DFT results

- LiCu2VS4 (Fmm2, #42), temperature: 300: r²SCAN largest eigenvalue of κ_lat (r2SCAN, phonon BTE, T = 300 K) 7.87 W m⁻¹ K⁻¹, isotopically pure average lattice thermal conductivity at 300 K (r2SCAN, BTE) 5.64 W m⁻¹ K⁻¹, fractional four-phonon contribution to the inverse lifetime of heat-carrying phonons at 300 K from Boltzmann transport theory at the r2SCAN level 18 %, thermal-conductivity-weighted median phonon mean free path at 300 K from r2SCAN BTE calculations 45.8 nm
- La2GaAlO6 (R-3): HSE calculated smallest direct gap 5.84 eV
- LiMgCd (I4mm): a learned potential MLIP-relaxed energy of the most stable alternative polymorph from a structure search relative to the MLIP-relaxed crystal -20 meV atom⁻¹
- Mg2V2O7 (C2/m): r²SCAN ε_∞ 4.05, lowest optical phonon frequency 74 cm⁻¹, frequency of the highest optical mode at the Γ point (LO–TO splitting included) 1033 cm⁻¹, Pekar factor 1/ε_∞ − 1/ε_0 0.222
- Cs3Sn2Br7 (I4/mmm, #139): r2SCAN, of the electrons alone optical anisotropy Δn 0.436, index of refraction (n) 2.251
- ZrTc2Zn (Fm-3m): GGA-PBEsol average volume per atom 15.3 Å³/atom
- CoAsS (cobalt arsenic sulfide) (Pca21, #29): r²SCAN average volume per atom 14.3 Å³/atom; vs experiment: volume = 14.51 Å³/atom (diffraction)
- protoenstatite (magnesium metasilicate): r2SCAN, of the electrons alone, at long wavelengths index of refraction (n) 1.638, optical anisotropy Δn 0.004; vs experiment: size of the birefringence = 0.01 (protoenstatite, at 589 nm); MgSiO3 (clinoenstatite, P21/c): refractive index = 1.654 (at 589 nm)
- tetrarooseveltite (bismuth(III) arsenate): r2SCAN, averaged at 300 K direction-averaged hole mass 1.27 m_0
- NaLiPdS2 (Imm2, #44): r²SCAN hole effective mass in the heaviest direction 4.13 m_0, energy separation between the highest and second-highest valence bands at the VBM k-point 1.63 eV, smallest vertical energy difference between the electron band and the next band near the CB edge 2.83 eV, smallest energy separation to the next band among states near the valence band maximum 1.10 eV, splitting between the spin-up and spin-down conduction band minima 0.00 eV, splitting between the spin-up and spin-down valence band maxima 0.00 eV
- TlC2O2 (C2/m, #12): r2SCAN+rVV10 (remark: without LO-TO splitting) top zone-centre optical mode 1792 cm⁻¹
- Cs2K8U5O20 (I4/mmm): r2SCAN+rVV10 (remark: without LO-TO splitting) top zone-centre optical mode 782 cm⁻¹
- InBr (indium(I) bromide) (Cmcm, #63): DD-RSH-CAM with spin-orbit coupling calculated bandgap difference (lowest direct − fundamental, DD-RSH-CAM) 0.34 eV
- PtHf2N2Br4 (C2/m, #12): r2SCAN+D4 magnetic moment per atom 0.00 μB/atom
- HB4O5F3 (P21, #4): r²SCAN calculated density 2.67 g/cm^3, E_hull (compound itself excluded from the hull) 22 meV atom⁻¹, E_coh per atom 5.90 eV/atom
- CsLiWO4 (caesium lithium tungstate) (I-4, #82): r²SCAN static relative permittivity 5.5
- CuHgSeCl (Pbam): r²SCAN calculated band-gap energy 0.73 eV
- Li2Ca3Hf8N12 (R-3m, #166): r2SCAN+rVV10, for the best-conducting or the mean polarisation lowest plasmon excitation energy (polarization-averaged or polarized along the best-conducting direction) 2.06 eV
- BaTl2Bi (Fm-3m), wavelength: 300, thickness: 10: PBEsol, from the optical spectrum ħω_p (Drude) 5.23 eV
- HgSb2O6 (P-31m, #162): r²SCAN average volume per atom 13.3 Å³/atom
- Na2SnCl4 (Cmmm, #65): HSE calculated smallest direct gap 4.03 eV
- BeThO3 (P21, #4): HSE calculated band-gap energy 5.90 eV
- MgIr4 (I4/m, #87), wavelength: 633, thickness: 10: GGA-PBEsol lowest of the three principal plasma energies 3.10 eV, intermediate principal plasma energy normalized to the largest 0.79, 633 nm reflectivity 68 %, −ε_1/ε_2 at 633 nm 0.10, lightness index L* 86, a* 0.00
- KTiO2(OH) (Pmma): r²SCAN average volume per atom 10.6 Å³/atom